Computed values

LaSc(BO3)2 (space group R-3)
functional: r2SCAN+U
magnetic moment per atom: 0.0 Bohr magnetons per atom

ZnNi3GaRuO8 (space group R3m)
functional: r2SCAN+U
magnetic moment per atom: 0.2 Bohr magnetons per atom

NiCoMnF6 (space group P312)
functional: r2SCAN+U
magnetic moment per atom: 0.7 Bohr magnetons per atom

Rb2CuMnCl6 (space group C2/m)
functional: r2SCAN+U+rVV10
remark: the magnetic order is undecided
magnetic moment per atom: 0.4 Bohr magnetons per atom

BaBi2Te4 (space group R-3m)
functional: rev-vdW-DF2
magnetic moment per atom: 0.0 Bohr magnetons per atom

NaCaCr2O6 (space group Pc)
functional: r2SCAN+U
magnetic moment per atom: 0.0 Bohr magnetons per atom

Cs2Hg3Ge2 (space group I213)
functional: HSE06+D3
magnetic moment per atom: 0.0 Bohr magnetons per atom

K2RhO2 (space group Immm)
functional: HSE06
magnetic moment per atom: 0.2 Bohr magnetons per atom

Sc2Ni2In (space group Cmmm)
functional: r2SCAN
magnetic moment per atom: 0.0 Bohr magnetons per atom

Mn5SiC (space group Cmcm)
functional: r2SCAN
magnetic moment per atom: 0.8 Bohr magnetons per atom
experimental value: Mn5SiC (Cmc21): net moment = 0.3 μB/atom (at 3 K, by magnetisation measurements, on a powder)

TaBO4 (space group I41/amd)
functional: r2SCANh
magnetic moment per atom: 0.0 Bohr magnetons per atom

CaBePH (space group P3m1)
functional: r2SCAN+rVV10
magnetic moment per atom: 0.0 Bohr magnetons per atom

lanthanum(III) hydroxide (La(OH)3) (space group P1)
functional: r2SCAN+D4
magnetic moment per atom: 0.0 Bohr magnetons per atom

barium magnesium carbonate (BaMg(CO3)2) (space group R-3c)
functional: r2SCAN
magnetic moment per atom: 0.0 Bohr magnetons per atom

LiLuGe (space group P63/mmc)
functional: r2SCAN
magnetic moment per atom: 0.0 Bohr magnetons per atom

Pd2PtS6 (space group P-1)
functional: HSE06+D3
magnetic moment per atom: 0.0 Bohr magnetons per atom

SrRhH7 (space group C2)
functional: r2SCAN
magnetic moment per atom: 0.0 Bohr magnetons per atom

Ag3Ta4O12 (space group Im-3)
functional: r2SCAN
magnetic moment per atom: 0.1 Bohr magnetons per atom

MnSe2 (space group Pnnm)
functional: r2SCAN
magnetic moment per atom: 0.0 Bohr magnetons per atom
experimental value: MnSe2 (P-3m1): saturation moment per atom = 1.3 μB (monolayer, film, approximate, MBE-grown on GaSe-seeded GaAs)

MnHfO3 (space group Cmcm)
functional: r2SCAN+U
magnetic moment per atom: 0.0 Bohr magnetons per atom

Na2CuBe3P3 (space group Cmcm)
functional: r2SCAN+rVV10
magnetic moment per atom: 0.0 Bohr magnetons per atom

GdMnAu2 (space group R-3m)
functional: r2SCAN
magnetic moment per atom: 0.8 Bohr magnetons per atom

CuB5Se4 (space group I-4)
functional: r2SCAN
magnetic moment per atom: 0.0 Bohr magnetons per atom

RbErZnO3 (space group P63/mmc)
functional: r2SCAN
remark: 4f moments left out
magnetic moment per atom: 0.0 Bohr magnetons per atom

EuCl2·2H2O (space group C2/m)
functional: r2SCAN+D3
remark: the magnetic order is undecided
magnetic moment per atom: 0.8 Bohr magnetons per atom

NaNi2TeO6 (space group Ama2)
functional: r2SCAN+rVV10
magnetic moment per atom: 0.0 Bohr magnetons per atom

Zr6FeSb2 (space group P-62m)
functional: r2SCAN
magnetic moment per atom: 0.0 Bohr magnetons per atom

Cr2RhPt (space group P4/mmm)
functional: PBE
magnetic moment per atom: 0.0 Bohr magnetons per atom

Ti3BeC (space group Pm-3m)
functional: r2SCAN
magnetic moment per atom: 0.0 Bohr magnetons per atom

PrBS3 (space group Pna21)
functional: PBE
remark: 4f moments left out
magnetic moment per atom: 0.0 Bohr magnetons per atom

Ni6PtSb (space group P-6m2)
functional: r2SCAN
magnetic moment per atom: 0.4 Bohr magnetons per atom

Cs3Ca3H2Cl7 (space group P4/mmm)
functional: r2SCAN+rVV10
magnetic moment per atom: 0.0 Bohr magnetons per atom